Calculated properties

Fe2Co3Ni (Cm)
functional: SevenNet-0 (machine-learned potential)
volume per atom: 10.9 Å3/atom

wurtzite cadmium selenide (P63mc), uniaxially strained by -0.5% along [0001]
functional: Stillinger-Weber (force field)
volume per atom: 27.6 Å3/atom
observed: unstrained CdSe (P63mc): volume 28.05 Å³/atom (diffraction)

Ta2CN (P3m1), -1% biaxial strain in the (0001) plane
functional: GGA-PBE
volume per atom: 13.5 Å3/atom

ScLaBiFeO6 (R3), uniaxially strained by +1.5% along [0001]
functional: GGA-PBEsol
remark: not the ground state
volume per atom: 12.9 Å3/atom

MgSnH3 (Cmcm), at 8 gigapascals
functional: GGA-PBEsol
volume per atom: 10.3 Å3/atom

CoNiB (Fmmm), (100) in-plane biaxial strain of -1.2%
functional: GGA-PBEsol
volume per atom: 8.3 Å3/atom

Ti2CN (R-3m), (0001) in-plane biaxial strain of -1%
functional: GFN1-xTB (tight binding)
volume per atom: 9.4 Å3/atom

Sc6InN7 (R-3m), +1.5% uniaxial strain along [11-20]
functional: GGA-PBE
volume per atom: 11.9 Å3/atom